r²SCAN gives orthorhombic In2Sc2YN5 [Cmcm, orthorhombic] a direction-averaged hole mass mh (harmonic mean) of 0.394 m_e and a relative energy E_rel (reference: I4mm ordering) of -1.230 meV atom⁻¹.
LDA gives tetragonal ordered BaZr0.5Ti0.5O3 [P4mm, tetragonal] (uniaxially strained by +1% along [100]) a unit-cell parameter c of 4.112 Å, a theoretical density of 6.327 g/cm3, an average nearest-neighbor distance of 2.117 Å, a shortest Ti–neighbor distance in the first coordination shell of 1.803 Å, a distance from titanium to the furthest atom in its first coordination sphere of 1.959 Å and a mean lateral strain ε_lat of -0.266 %.
PBEsol predicts that pyrite-type germanium oxide has a cell volume per atom of 8.7 Å^3/atom. In the lab, GeO2 (P42/mnm) shows a volume of 9.21 Å³/atom (diffraction).
MACE-MPA-0+D3(BJ) (machine-learned potential) predicts that orthorhombic lead metasilicate [Cmcm, orthorhombic] has a cell volume per atom of 11.4 Å^3/atom. In the lab, PbSiO3 (P2/c) shows a volume of 14.93 Å³/atom (diffraction).